Computed values

Crystal  Symmetry  Case  Functional  Remark  Result  experiment
La₂O₁₂W₃  C2/c  -  HSE  -  calculated largest gap near EF 5.378 eV; calculated electronic gap between occupied and empty levels 5.378 eV  -
AlCuTe₂  I4̄2d  Rh_Al, site fraction 1/8  LDA  -  calculated largest gap near EF 0.435 eV; calculated electronic gap between occupied and empty levels 0.000 eV  undoped AlCuTe2 (I-42d): band gap = 2.06 eV (approximate)
O₂Si  Ibam  Bi_Si (site 1 of 2), site fraction 1/12  HSE  -  calculated largest gap near EF 3.793 eV; calculated electronic gap between occupied and empty levels 1.908 eV; total spin magnetic moment of the cell 1 Bohr magnetons; maximum atom-resolved spin moment 0.262 Bohr magnetons  undoped O2Si (amorphous, fused silica): band gap = 8.9 eV
rutile MgF2  P42/mnm  O substituting for F, 6.25% O  GW (G0W0 from r²SCAN)  -  calculated largest gap near EF 7.077 eV; calculated electronic gap between occupied and empty levels 7.077 eV  undoped MgF2 (P42/mnm): optical gap = 11.8 eV (single crystal, approximate one-photon absorption edge)
I₆VZr  P3̄1m  Vac_I⁰, supercell of 24 atoms  HSE06+D3(BJ)  not the ground state  calculated largest gap near EF 0.929 eV; calculated electronic gap between occupied and empty levels 0.585 eV; total spin magnetic moment of the cell 8 Bohr magnetons; maximum atom-resolved spin moment 2.692 Bohr magnetons  -
Mo₄S₂Se₅Te  Pm  -  r²SCAN+D3(BJ)+SOC  -  calculated largest gap near EF 0.773 eV; calculated electronic gap between occupied and empty levels 0.773 eV  -
Al₅As₄N  Cm  Fᵢ⁰, supercell of 30 atoms  HSE  -  calculated largest gap near EF 1.584 eV; calculated electronic gap between occupied and empty levels 0.000 eV  -
ZnMnSiO5  P-1  neutral O vacancy (site 5 of 5), 32-atom cell  HSE  not the ground state; doubtful  calculated largest gap near EF 2.219 eV  -
S₃Zr  P2₁/m  -  optB88-vdW  -  calculated largest gap near EF 1.137 eV; calculated electronic gap between occupied and empty levels 1.137 eV  optical gap = 2.17 eV (monoclinic, single crystal, optical transmission)
Pb₆S₇SeSn₂  Pmmm  -  HSE  -  calculated largest gap near EF 0.259 eV; calculated electronic gap between occupied and empty levels 0.259 eV  -
alpha-V2O5  Pmmn  Mg substituting for V, 12.5% Mg  HSE  doubtful: the cell's symmetry or starting geometry may have kept it from a lower structure  calculated largest gap near EF 1.135 eV; calculated electronic gap between occupied and empty levels 0.699 eV; total spin magnetic moment of the cell 1 Bohr magnetons; maximum atom-resolved spin moment 1.272 Bohr magnetons  undoped V2O5 (Pmmn): band gap = 2.3 eV
AlAs₇Ga₇Si  P1  distant dopant pair  PBEsol+D3(BJ)  -  calculated largest gap near EF 0.731 eV; calculated electronic gap between occupied and empty levels 0.000 eV  -
In₃P₂Sb  Cm  Ga_In (site 1 of 6), site fraction 1/18  r²SCAN0  doubtful  calculated largest gap near EF 0.953 eV; calculated electronic gap between occupied and empty levels 0.953 eV  -
La2GeI2  R-3m  As substituting for Ge, 1 in 7  r²SCAN+D3(BJ)-ATM  -  calculated largest gap near EF 0.600 eV; calculated electronic gap between occupied and empty levels 0.000 eV  -
B-type O₃Sc₂  C2/m  Cu_Sc (site 2 of 3), site fraction 1/12  r²SCAN  -  calculated largest gap near EF 2.704 eV; calculated electronic gap between occupied and empty levels 1.253 eV  undoped O3Sc2 (bixbyite, Ia-3): band gap = 6.3 eV
MgSnO2  Fmm2  -  r²SCAN+D3(BJ)  -  calculated largest gap near EF 3.010 eV; calculated electronic gap between occupied and empty levels 3.010 eV  -
Cl₂I₂Zr  P2/c  -  HSE06+D3(BJ)  -  calculated largest gap near EF 3.046 eV; calculated electronic gap between occupied and empty levels 3.046 eV  -
Ca3Ga2O6  I4/mmm  N substituting for O (2-fold site), 8.33% N  HSE  doubtful: the cell isn't fully relaxed  calculated largest gap near EF 1.499 eV; calculated electronic gap between occupied and empty levels 1.499 eV; total spin magnetic moment of the cell 1 Bohr magnetons; maximum atom-resolved spin moment 0.645 Bohr magnetons  -
cubic perovskite BaO₃Zr  -  -  HSE  -  calculated largest gap near EF 4.689 eV; calculated electronic gap between occupied and empty levels 4.689 eV  band gap = 5.0 eV (perovskite, powder, optical spectroscopy)
CuScSrTe₃  Cmcm  V_Cu⁰, supercell of 36 atoms  HSE  -  calculated largest gap near EF 0.979 eV; calculated electronic gap between occupied and empty levels 0.000 eV  -
AlCrMnO₄ spinel  Imma  V_Mn⁰, supercell of 28 atoms  r²SCAN+rVV10  doubtful: the moment doesn't fit the electron count, so bands are partly filled on this k-mesh  calculated largest gap near EF 2.105 eV; calculated electronic gap between occupied and empty levels 0.000 eV  -
AlCdSbSe  R3m  Sn_Sb, site fraction 1/16  r²SCAN  -  calculated largest gap near EF 0.679 eV; calculated electronic gap between occupied and empty levels 0.000 eV  -
N₂ScY  Pmmm  V_Sc⁰ (site 2 of 2), supercell of 24 atoms  r²SCAN+SOC  doubtful: the moment doesn't fit the electron count, so bands are partly filled on this k-mesh  calculated largest gap near EF 0.506 eV; calculated electronic gap between occupied and empty levels 0.000 eV  -
wurtzite-derived BeN₂Si  -  In_Si, site fraction 1/8  DD-RSH-CAM  -  calculated largest gap near EF 5.458 eV; calculated electronic gap between occupied and empty levels 1.424 eV; total spin magnetic moment of the cell 1 Bohr magnetons; maximum atom-resolved spin moment 0.448 Bohr magnetons  -